With rVV10, we obtain for hexagonal NbWSe4 (P-6m2) (ε = -4.5% along [1-100], all other strain components zero) a density of states within about 0.2 eV of the Fermi level of 0.502 states/eV per atom, an energy relative to the unstrained cell of 22.69 meV/atom and a uniaxial stress, positive in tension of -7.518 GPa.
With PBEsol, we obtain for LiIrGa2 (Fm-3m) a density of states within about 0.2 eV of the Fermi level of 0.385 states/eV per atom and a mean Fermi velocity of 8.174 10⁵ m/s.
With LDA, we obtain for trigonal ZrSnTe4 (P3m1) a density of states within about 0.2 eV of the Fermi level of 0.442 states/eV per atom.
Calculations on tetragonal Ba2SbTaO6 (P4/mmm) with r2SCAN yield a density of states within about 0.2 eV of the Fermi level of 0.095 states/eV per atom.
With PBEsol, we obtain for Zr3CN (R3c) (+3% biaxial strain in the (0001) plane) a density of states within about 0.2 eV of the Fermi level of 0.776 states/eV per atom and a mean in-plane stress, positive in tension of 10.91 GPa.
Calculations on trigonal WSn2S6 (P-3m1) with PBE yield a density of states within about 0.2 eV of the Fermi level of 0.207 states/eV per atom.
With PBE, we obtain for an ultrathin sheet of ordered TiS0.5Se1.5 (in-plane uniaxial ε = +1.5%, ⊥ shortest lattice translation) (remark: doubtful) a density of states within about 0.2 eV of the Fermi level of 0.227 states/eV per atom.
With PBEsol, we obtain for rhombohedral ordered PdGe0.25Si0.75 (R3) (using the Co4GeSi3 cell parameters) a density of states within about 0.2 eV of the Fermi level of 0.272 states/eV per atom.
With SCAN, we obtain for tetragonal InBSb2 (P-4m2) (under uniaxial strain of +3% in the [001] direction) (remark: doubtful) a density of states within about 0.2 eV of the Fermi level of 0.131 states/eV per atom.
Calculations on beta′-MgAg (+1.5% (111) biaxial strain) with vdW-DF-C09 yield a density of states within about 0.2 eV of the Fermi level of 0.288 states/eV per atom, a mean Fermi velocity of 12.96 10⁵ m/s, an energy relative to the unstrained cell of 4.593 meV/atom and a mean in-plane stress, positive in tension of 2.573 GPa.
Calculations on δ-AuSn (P6_3/mmc) with PBE yield a density of states within about 0.2 eV of the Fermi level of 0.332 states/eV per atom and a mean Fermi velocity of 11.52 10⁵ m/s.
Calculations on orthorhombic Mn3CuAu2Sn2 (Amm2) with PBE yield a density of states within about 0.2 eV of the Fermi level of 0.743 states/eV per atom, a spin polarisation near the Fermi level of -38.28 % and a largest spin moment on one atom of 3.366 μB.
With GFN1-xTB (tight binding), we obtain for trigonal ZrNbSe4 (P-3m1) (remark: doubtful: it relaxed to a cell whose proportions differ from the given one's by over 8%) a density of states within about 0.2 eV of the Fermi level of 1.121 states/eV per atom, an elastic constant C11 of 77.10 GPa, an elastic constant C12 of 24.06 GPa, an elastic constant C13 of 23.16 GPa, an elastic constant C33 of 73.49 GPa and an elastic constant C44 of -4.51 GPa.
With LDA (VWN), we obtain for rhombohedral La2RuAlO6 (R-3) a density of states within about 0.2 eV of the Fermi level of 0.479 states/eV per atom, a spin polarisation near the Fermi level of -73.18 % and a largest spin moment on one atom of 0.588 μB.
With WC, we obtain for monoclinic lithium cuprate (C2/c) (under uniaxial strain of -0.5% in the [100] direction) a density of states within about 0.2 eV of the Fermi level of 0.598 states/eV per atom.
Measurements on Fe (Im-3m) at ambient pressure find a plasma energy of 4.09 eV (Drude fit by eye to infrared optical constants). Measurements on Fe (α, Im-3m) at ambient pressure find an ordered moment of 2.175 μB (for Fe, 300 K, spin moment). Calculations on bcc iron (6 GPa) with RPBE yield a density of states within about 0.2 eV of the Fermi level of 0.958 states/eV per atom, a mean Fermi velocity of 3.940 10⁵ m/s, a spin polarisation near the Fermi level of 45.52 %, a largest spin moment on one atom of 2.213 μB, a Drude plasma energy (mean over directions) of 6.669 eV and a resistivity times mean free path, ρλ (mean over directions) of 5.476 10⁻¹⁶ Ω m².
With PW91, we obtain for orthorhombic NbNiGe2Si2 (F222) a density of states within about 0.2 eV of the Fermi level of 0.661 states/eV per atom.
Calculations on orthorhombic ordered Zr0.5Ti0.5Sn (Pmn2_1) (under biaxial strain of -2.25% in the (010) plane, other dimensions fixed) with LDA (remark: doubtful) yield a density of states within about 0.2 eV of the Fermi level of 0.332 states/eV per atom.
Calculations on orthorhombic SnSi3CGe3 (Pmm2) (-3.6% (001) biaxial strain) with GFN1-xTB (tight binding) yield a density of states within about 0.2 eV of the Fermi level of 0.150 states/eV per atom, an energy relative to the unstrained cell of 23.44 meV/atom and a mean in-plane stress, positive in tension of -5.251 GPa.
Calculations on TiVMoN3 (P3m1) with PBE+SOC yield a density of states within about 0.2 eV of the Fermi level of 0.538 states/eV per atom.
With PBEsol, we obtain for WP (P-6m2) a density of states within about 0.2 eV of the Fermi level of 0.380 states/eV per atom and a mean Fermi velocity of 6.846 10⁵ m/s.
With PW91, we obtain for tetragonal ZrTi2N3 (I4/mmm) a density of states within about 0.2 eV of the Fermi level of 0.386 states/eV per atom.
With LDA (VWN), we obtain for rhombohedral CdCoO2 (R-3m) (+3.6% (0001) biaxial strain) (remark: doubtful: the average over energy may be far from the value at the Fermi level itself, and can even change the other way) a density of states within about 0.2 eV of the Fermi level of 1.207 states/eV per atom.
With LDA, we obtain for orthorhombic copper gallium oxide (Cmc2_1) (10 GPa) (remark: doubtful) a density of states within about 0.2 eV of the Fermi level of 0.111 states/eV per atom.